DFT results

According to r2SCAN, monoclinic AlNbO₄ has a magnetic moment of 0.0 μB per atom.

At the r²SCAN+U+rVV10 level, a (001)-oriented double perovskite Sr₂NiMoO₆ surface (I4/m) (remark: from the mean of two faces 1.9 eV apart) shows a semi-local DFT ionization potential (IP) of 5.39 eV and an electron affinity (semilocal DFT) of 2.85 eV.

At the r²SCAN+rVV10 level, a (111̄)-oriented NaGaP surface (C2/m) shows a specific surface energy of 0.5 J m⁻².

According to r²SCAN+rVV10, CdZn₂O₃ (Cc) has a magnetic moment of 0.0 μB per atom.

At the r²SCAN+rVV10 level, Ba₆As₃O₂ (I4/mmm) shows a ΔHf of -1.9 eV per atom.

At the r2SCAN level, K2AgP (Cmcm) shows a calculated min. direct gap of 1.55 eV.

According to r2SCAN, CdZnTe₂ (C2/m) has a ΔHf of -0.3 eV per atom.

At the HSE06 level, pyrochlore Lu₂Sn₂O₇ shows a calculated Eg of 4.5 eV.

According to r2SCAN, RbZr5S8 (C2/m) has a volume per atom of 22 Å^3/atom.

According to r2SCAN, the (111) surface of La5Te3 (Pnma) has a work function of 2.9 eV.

At the r²SCAN+U, scaled to measurement level, CaO shows a Mn²⁺ emission energy (r2SCAN+U) of 2.05 eV.

At the HSE06 level, Bi4Si5CO18 (Pm) shows a calculated min. direct gap of 5.04 eV, a crystallographic density Dx of 5.61 g/cm^3 and a decomposition energy (negative if stable) of 63 meV atom⁻¹.

According to DD-RSH-CAM, as a correction to r²SCAN+rVV10, a (0001)-oriented Mg₂P₂Se₆ surface (R3̄) has a DD-RSH-CAM electron affinity of 3.50 eV and a DD-RSH-CAM ionization potential of the most stable surface of 6.79 eV.

At the r²SCAN+rVV10 level, a neutral Te vacancy in Nd5CuTe4 (I4/m) (Te-rich) shows an energy of formation of 4.4 eV.

According to r²SCAN+U, at the ground state's structure, zircon-type LuPO4 (I41/amd) has an estimated energy separation from the Ce³⁺ 5d state to the conduction band minimum of 1.34 eV.

According to r²SCAN+rVV10, a neutral Te vacancy in BaLaCuTe3 (Pnma) has a change in total cell magnetization due to one vacancy of 0.00 μB.

According to r2SCAN, the (103) surface of ZrRhCu (Pnma) has a specific surface energy of 1.8 J m⁻².

According to r2SCAN, a (001)-oriented CeTiGe surface (I4/mmm) (remark: on (001), next to Ce) has an EFS(H₂ dissociation, adjacent fragments, r²SCAN) of -1.00 eV.

At the r²SCAN+rVV10 level, Ga₄AlSb₅ (R3m) shows a K0 of 56 GPa.

According to r2SCAN, HoGeSi (Cmcm) has a crystallographic density Dx of 7.21 g/cm^3, a decomposition energy (negative if stable) of 57 meV atom⁻¹ and a total density of states (TDOS) at EF of 0.39 per eV per atom.

At the the study of a defect (r²SCAN, against HSE06's band edges) level, Ni on In's site in bixbyite In2O3 (Ia-3) shows a defect formation energy at mid-gap under the most favorable growth conditions of 0.75 eV.

According to r2SCAN, CrO₂ (Pnma) has a calculated Eg of 0.0 eV.

Measurements on ZnS (P63mc) find a shear modulus of 33.3 GPa (single crystal) and a Young's modulus of 87.3 GPa (single crystal). At the r²SCAN+rVV10 level, hexagonal ZnS shows a modulus of rigidity of 35 GPa and a Young modulus of 91 GPa.

Experiment gives MgSb2O6 (P42/mnm) an optical gap of 4.05 eV (the middle of three measurements from 3.86 to 4.3 eV, at an unstated temperature). According to HSE06, MgSb₂O₆ (P3̄1m) has a calculated Eg of 4.2 eV.